Calculated properties

[PBEsol] tetragonal CaLa (space group #123), 3/3 superlattice: V/N = 37.1 Å3/atom
[CHGNet 0.3.0 (machine-learned potential)] 4H-zinc(II) selenide: V/N = 23.7 Å3/atom; vs expt.: ZnSe (F-43m): volume = 22.55 Å³/atom (diffraction)
[PBE] orthorhombic TiTaSiGe (space group #25): V/N = 16.1 Å3/atom
[PBEsol] tetragonal MnCuCdAl (space group #99): V/N = 14.3 Å3/atom
[PET-OMat-S (machine-learned potential)] tetragonal LaPtGe (space group #109): V/N = 23.4 Å3/atom
[SevenNet-l3i5 (machine-learned potential)] tetragonal BST50 (space group #123), 1/1 superlattice: V/N = 12.7 Å3/atom
[PBEsol] hexagonal NbAl5 (space group #182): V/N = 16.1 Å3/atom
[LDA] rocksalt aluminium phosphide (space group #225): V/N = 15.6 Å3/atom
[SevenNet-0 (machine-learned potential)] tetragonal strontium peroxide (space group #139): V/N = 14.5 Å3/atom; vs expt.: volume = 13.76 Å³/atom (diffraction)
[PBEsol] trigonal CoNiCu (space group #156): V/N = 10.7 Å3/atom
[PET-OMat-S (machine-learned potential)] Co2PdPtNi4 (space group P2/m), 2 + 2 superlattice: V/N = 12.1 Å3/atom
[revPBE] CdZnSeS (space group Pmm2), 1 + 1 superlattice: V/N = 25.3 Å3/atom
[PBE] NbTaSi4 (space group F222): V/N = 14.8 Å3/atom
[PBE] monoclinic Pb2Sn2SeSTe2 (space group #6), 1/1 superlattice: V/N = 31.0 Å3/atom
[PBE] tetragonal HfZrAlAsTe2 (space group #115), 2/2 superlattice: V/N = 21.9 Å3/atom
[PBE] trigonal ordered Al0.5Ga0.5N (space group #164), 2/2 superlattice: V/N = 10.9 Å3/atom